DFT results

At the DFT (r2SCAN) level, Ru2Ni (P-62m, No. 189) shows a volume of 12.6 Å³/atom. When unstrained NaMnCl3 (R-3) is measured, the volume is 23.36 Å³/atom (diffraction). At the DFT-PBEsol level, ilmenite-type sodium manganese trichloride (-3% biaxial strain in the (11-20) plane) shows a volume of 22.0 Å³/atom. According to DFT (r2SCAN), HfTiAl2 (P4/mmm, No. 123) has a volume of 17.4 Å³/atom. According to HSE03, Ti5VCN5 (P3m1, No. 156) has a volume of 9.3 Å³/atom. According to DFT (r2SCAN), Zn2STe (P-4m2) (+0.8% uniaxial strain along [001]) has a volume of 23.9 Å³/atom. At the DFT (r2SCAN) level, Ta6VCr2Co3 (Immm, No. 71) (remark: doubtful) shows a volume of 14.6 Å³/atom. At the PET-MAD-S 1.6 (machine-learned potential) level, W6SiAs (Pm-3, No. 200) shows a volume of 15.0 Å³/atom. At the DFT-PBEsol level, VCrW (I4mm, No. 107) shows a volume of 13.2 Å³/atom.